Compound, Space group, Case, Theory, Remark, Result, measured
CoPd, Pm-3m, -, DFT (r2SCAN), -, average DOS within approximately ±0.2 eV of the Fermi level 0.763 states/eV per atom; mean Fermi velocity ⟨vF⟩ 4.241 10⁵ m/s; spin polarisation in the vicinity of the Fermi level -79.24 %; maximum local spin moment 2.166 Bohr magnetons, "CoPd (phase not stated): ordered moment = 2 μB (for Co, neutron diffraction)"
cobalt monoxide (CoO), I-4m2, +3.6% shear strain between [110] and [001], DFT (PBE), -, mean nearest-neighbor separation 1.944 Å; shortest center-to-vertex distance in the Co coordination polyhedron 1.944 Å; d_max from Co to its first coordination shell 1.956 Å, -
TiMoAl4, F222, -, PET-OMat-S (machine-learned potential), -, volume 16 Å³ per atom, -
Ga4Al2P5Sb, Pm, -, GFN1-xTB (tight binding), -, shear modulus (VRH average) 35.19 GPa; Young's modulus E in the Hill approximation 90.29 GPa, -
ordered PtGe0.5Si0.5, P4mm, -, DFT (PBEsol), -, volume 15 Å³ per atom, -
ordered Zr0.5Ti0.5SnS4, C2/m, -3.6% biaxial strain in the (001) plane, DFT (r2SCAN), -, total energy per atom referenced to zero strain 22.35 meV/atom; half-trace of the in-plane stress tensor (compression negative) -4.560 GPa, -
ordered AlAs0.75Sb0.25, R3m, -2% biaxial strain in the (0001) plane, PBE+D3(BJ), -, total energy per atom referenced to zero strain 9.263 meV/atom; half-trace of the in-plane stress tensor (compression negative) -3.130 GPa, -
CuZn, R-3m, "+2.25% biaxial strain in the (0001) plane, other dimensions held", DFT (PBE), -, average DOS within approximately ±0.2 eV of the Fermi level 0.280 states/eV per atom; half-trace of the in-plane stress tensor (compression negative) 5.871 GPa, -
face-centered cubic ruthenium metal, -, -, DFT (PBE), -, crystal density 12.14 g/cm³; mean nearest-neighbor separation 2.694 Å; length of lattice vector a 3.809 Å; avg. NN distance at the Ru site (12 neighbors) 2.694 Å, "Ru (hcp, P63/mmc): density = 12.2 g/cm³ (293 K)"
TiSiN2O, Cm, -, DFT (PBE), -, "crystal density 2.973 g/cm³; mean nearest-neighbor separation 1.736 Å; length of lattice vector a 5.374 Å; b-axis length 9.644 Å; c 5.245 Å; ∠(a, c) of the conventional cell 99.60 °", -
LiAg2, P2/m, +0.5% uniaxial strain along [010], DFT-LDA, -, lowest q = 0 optical phonon frequency ν_opt (minus sign if imaginary) 50.65 cm⁻¹, -
AlGa2N3, P3m1, -, mBJ, -, calculated smallest valence-to-conduction band gap at the same k-point 3.376 eV, "AlGa2N3 (alloy, P63mc): band gap = 4.09 eV (film, photoluminescence peak)"
AgO4I, I-42m, +0.5% biaxial strain in the (001) plane, MACE-MPA-0+D3(BJ) (machine-learned potential), without LO-TO splitting, highest-frequency Γ mode without LO–TO splitting 747 cm⁻¹, -
CoNi2B3, C2/m, at 6 GPa, DFT-LDA, -, volume 7 Å³ per atom, -
alpha-tungsten, -, -, PET-OMat-S (machine-learned potential), -, shear modulus (VRH average) 142.0 GPa; Young's modulus E in the Hill approximation 366.9 GPa; stiffness matrix element C11 491.6 GPa; stiffness matrix element C12 194.5 GPa; stiffness matrix element C44 137.8 GPa; Poisson's ratio νH in the Hill approximation 0.292, "shear modulus = 148 GPa (polycrystal, 293 K), Young's modulus = 407 GPa (bcc, 298 K), C11 = 501 GPa (cubic, single crystal, 293 K), C12 = 198 GPa (cubic, single crystal, 293 K), C44 = 160.7 GPa (single crystal, 298 K), Poisson's ratio = 0.28 (bulk)"
Cu6MnO8, R-3m, -, MACE-MPA-0 (machine-learned potential), -, lowest q = 0 optical phonon frequency ν_opt (minus sign if imaginary) -136.4 cm⁻¹, -
tungsten disulphide (WS2), R3m, -, hybrid DFT (HSE06), -, calculated bandgap 1.5 eV, optical gap = 2.07 eV (3R)
Li4RuIrO6, C2, -, DFT (PBEsol), -, maximum local spin moment 1.288 Bohr magnetons, -
Ag2F3, R-3c, -, DFT (PBEsol), -, length of lattice vector a 5.600 Å; c 16.60 Å; crystal density 6.028 g/cm³; mean nearest-neighbor separation 2.272 Å, -
ordered W3Ga0.5Al0.5, Pm-3, -2.4% uniaxial strain along [110], PET-MAD-S 1.6 (machine-learned potential), -, volume 15 Å³ per atom, -
Pb2ZrSnO6, P4mm, -, vdW-DF-C09, without LO-TO splitting, highest-frequency Γ mode without LO–TO splitting 773 cm⁻¹, -
Mg2CdZnO4, C2/m, -2% biaxial strain in the (100) plane, CHGNet 0.3.0 (machine-learned potential), -, volume 11 Å³ per atom, -
PdH, Fm-3m, -, WC, -, volume 8 Å³ per atom, volume = 8.52 Å³/atom (diffraction)
27R-silicon carbide, -, -, DFT (PBEsol), -, length of lattice vector a 3.078 Å; c 67.99 Å; crystal density 3.223 g/cm³; mean nearest-neighbor separation 1.884 Å; minimum pair distance r_min around Si sites 1.883 Å, "a = 3.073, c = 67.86 Å (27R), density = 3.21 g/cm³ (27R)"
SRO (SrRuO3), I4/mcm, -, vdW-DF-C09, -, average DOS within approximately ±0.2 eV of the Fermi level 0.648 states/eV per atom; spin polarisation in the vicinity of the Fermi level -13.41 %; maximum local spin moment 0.864 Bohr magnetons, "SrRuO3 (Pnma): ordered moment = 1.4 μB (for Ru, neutron powder diffraction)"
KSrZrBiO6, F-43m, -, HSE06@PBE, -, calculated smallest valence-to-conduction band gap at the same k-point 2.932 eV, -
InAl7N8, P4/mmm, -, DFT (PBEsol), -, length of lattice vector a 2.941 Å; c 16.57 Å; crystal density 4.817 g/cm³; mean nearest-neighbor separation 1.997 Å, -
Pt2Al, P6_3/mmc, -, r2SCAN+rVV10, -, average DOS within approximately ±0.2 eV of the Fermi level 0.297 states/eV per atom, -
InAl2Sb3, P3m1, -, mBJ, -, calculated bandgap 1.4 eV, -
Na3PSe4, I-43m, on the lattice of Na3SbSe4, DFT-LDA, -, lowest q = 0 optical phonon frequency ν_opt (minus sign if imaginary) 59.09 cm⁻¹, -
TaNbO5, Pmn2_1, -3% biaxial strain in the (001) plane, DFT-LDA, -, me* 0.43 m_0, -
Li3Mn2NiO6, C2/m, -, DFT (r2SCAN), -, magnetic moment per atom 0.0 μB per atom, -